Simulation summary

| Formula | Space group | Case | Theory | Remark | Result | experiment |
|---|---|---|---|---|---|---|
| ZrCu$_4$Ga | F$\bar{4}$3m | - | SCAN | doubtful: it includes the strain energy of another functional's geometry | ΔH$_f$ -0.18 eV/atom | - |
| Hf$_4$GaGeB$_2$ | P$\bar{6}$m2 | - | GGA-PBEsol | - | single-crystal elastic constant C33 188.0 GPa; single-crystal elastic constant C44 89.14 GPa; Poisson's ratio (Voigt–Reuss–Hill average) 0.242; longitudinal wave speed c$_L$ in a polycrystal 4.592 km/s; polycrystalline transverse sound velocity 2.680 km/s; elastic-constant Debye temperature T$_D$ 345.0 K | - |
| CaSnCd$_2$O$_4$ | Aem2 | - | r2SCAN meta-GGA | - | average electron effective mass 1.52 m_e | - |
| lithium orthotantalate | Pmn2$_1$ | under an applied pressure of 7.5 GPa | GLLB-SC | - | calculated bandgap 6.57 eV | Li3TaO4 (alloy, Fm-3m) at ambient pressure: band gap = 4.65 eV |